Simulation summary

r²SCAN run on Ta3CN2 (Amm2) finished: mean atomic volume = 12 Å^3/atom
revTPSS run on GaRhHfMg (F-43m) finished: mean atomic volume = 16 Å^3/atom
PET-MAD-S 1.6+D3(BJ) (machine-learned potential) run on In2SrS4 (I422) finished: mean atomic volume = 26 Å^3/atom [observed: In2SrS4 (Fddd): volume = 25.66 Å³/atom (diffraction)]
r²SCAN run on In2CaGe2 (C2/m) finished: mean atomic volume = 25 Å^3/atom
r²SCAN run on CsKSe (R-3m) finished: mean atomic volume = 44 Å^3/atom
SevenNet-0 (machine-learned potential) run on ScPt2Ga4 (R-3m) finished: mean atomic volume = 17 Å^3/atom
PET-MAD-S 1.6 (machine-learned potential) run on Al3InP2SbAs (Amm2) finished: mean atomic volume = 24 Å^3/atom
B1WC run on BiZn3ClI2 (Pm) finished: mean atomic volume = 32 Å^3/atom